Calculations on tetragonal Sc5Bi4Te [I4/m, tetragonal] with N12 (remark: doubtful: it includes the strain energy of another functional's geometry) yield a formation energy of -0.66 eV per atom.
With DFT-LDA, we obtain for trigonal Sc2AuGa3 [P3m1, trigonal] (remark: doubtful: it includes the strain energy of another functional's geometry) a formation energy of -0.74 eV per atom.
With PET-OMat-S (machine-learned potential), we obtain for monoclinic Rb2MnCu2Te4 [C2/m, monoclinic] a formation energy of -0.49 eV per atom.
Calculations on tetragonal PuPt2Si2 [P4/nmm, tetragonal] with OFR2 (remark: not the ground state; doubtful: it includes the strain energy of another functional's geometry) yield a formation energy of -0.95 eV per atom.
Calculations on cubic Nb3Ni [Pm-3n, cubic] with hybrid DFT (HSE06) yield a formation energy of -0.03 eV per atom.
Calculations on trigonal TaW4Mo [P-3m1, trigonal] with DFT (PBEsol) yield a formation energy of -0.08 eV per atom.
Calculations on BaAg2Ge2 [I4/mmm] with DFT (PBEsol) yield a formation energy of -0.38 eV per atom.
With DFT-LDA, we obtain for orthorhombic TaW2ReSe8 [Pmm2, orthorhombic] (remark: doubtful: it includes the strain energy of another functional's geometry) a formation energy of -0.56 eV per atom.
Calculations on tetragonal Ti4AgAl5 [P4/mmm, tetragonal] with hybrid DFT (HSE06) (remark: doubtful: it includes the strain energy of another functional's geometry) yield a formation energy of -0.39 eV per atom.
Calculations on CaMnSb2 [P4/nmm] with optB86b-vdW (remark: not the ground state; doubtful: it includes the strain energy of another functional's geometry) yield a formation energy of -0.41 eV per atom.
Calculations on CsNa4LiBi2 [P3m1] with PET-MAD-S 1.6+D3(BJ) (machine-learned potential) yield a formation energy of -0.49 eV per atom.
Calculations on orthorhombic ScAlGe [Cmcm, orthorhombic] with r2SCAN+rVV10 (remark: doubtful: it includes the strain energy of another functional's geometry) yield a formation energy of -0.66 eV per atom.
Calculations on cubic Hf2Ru6C [Fm-3m, cubic] with DFT (r2SCAN) yield a formation energy of -0.40 eV per atom.
With DFT-LDA, we obtain for monoclinic Ag4CdGe2S7 [Cc, monoclinic] (remark: doubtful: it includes the strain energy of another functional's geometry) a formation energy of -0.35 eV per atom.
Calculations on orthorhombic Sr2FePtSn6 [Amm2, orthorhombic] with DFT (r2SCAN) (remark: doubtful: it includes the strain energy of another functional's geometry) yield a formation energy of -0.38 eV per atom.
Calculations on rhombohedral Hf3TiSe8 [R-3m, rhombohedral] with PET-OMat-S (machine-learned potential) (remark: doubtful: it includes the strain energy of another functional's geometry) yield a formation energy of -1.27 eV per atom.
Calculations on tetragonal CaTi2Ir3 [P4/mmm, tetragonal] with PET-MAD-S 1.6 (machine-learned potential) yield a formation energy of -0.86 eV per atom.
With rVV10, we obtain for a two-dimensional crystal of monoclinic MgPbBr4 [P2/m, monoclinic] (layer count 1) a formation energy of -1.38 eV per atom.
Calculations on tetragonal YRh2As2 [P4/nmm, tetragonal] with hybrid DFT (HSE06) (remark: doubtful: it includes the strain energy of another functional's geometry) yield a formation energy of -1.11 eV per atom.
With r2SCAN+D3(BJ), we obtain for a two-dimensional crystal of monoclinic ZrSnTe4 [P2/m, monoclinic] (layer count 1) a formation energy of -0.47 eV per atom.
With DFT (r2SCAN), we obtain for tetragonal Sc5PdGa4 [P4/mmm, tetragonal] a formation energy of -0.72 eV per atom.
Calculations on monoclinic Y2Pt6Al [C2/m, monoclinic] with r2SCAN+SOC (remark: doubtful: it includes the strain energy of another functional's geometry) yield a formation energy of -1.12 eV per atom.
Calculations on tetragonal Zr2MnRh [P4/mmm, tetragonal] with MACE-MPA-0 (machine-learned potential) yield a formation energy of -0.49 eV per atom.
Calculations on orthorhombic Cu5Ge [Cmmm, orthorhombic] with DFT (PBEsol) yield a formation energy of -0.02 eV per atom.
Calculations on tetragonal Zr5Fe4Co [P4/mmm, tetragonal] with hybrid DFT (HSE06) (remark: doubtful: it includes the strain energy of another functional's geometry) yield a formation energy of 0.03 eV per atom.
With hybrid DFT (HSE06), we obtain for monoclinic zinc tungstate [P21/c, monoclinic] a formation energy of -1.85 eV per atom. When ZnWO4 (P2/c) is measured, the formation enthalpy is -1231 kJ/mol (298 K, Kubaschewski's thermochemical tables).
With DFT (PBEsol), we obtain for tetragonal RbAuS2 [P4/mbm, tetragonal] a formation energy of -0.59 eV per atom.
Calculations on HfSiSe4 [I41/a] with PET-OMat-S (machine-learned potential) yield a formation energy of -0.64 eV per atom.
Calculations on orthorhombic W3Mo2 [Fmmm, orthorhombic] with DFT (r2SCAN) yield a formation energy of 0.00 eV per atom.
With DFT-LDA, we obtain for monoclinic InGaSe3 [P21/m, monoclinic] (remark: doubtful: it includes the strain energy of another functional's geometry) a formation energy of -0.40 eV per atom.
With hybrid DFT (HSE06), we obtain for orthorhombic Ca2Pt2Sn [Immm, orthorhombic] (remark: doubtful: it includes the strain energy of another functional's geometry) a formation energy of -1.00 eV per atom.
Calculations on monoclinic TiNb5Co8Ag2 [P2/m, monoclinic] with DFT (PBEsol) yield a formation energy of -0.07 eV per atom.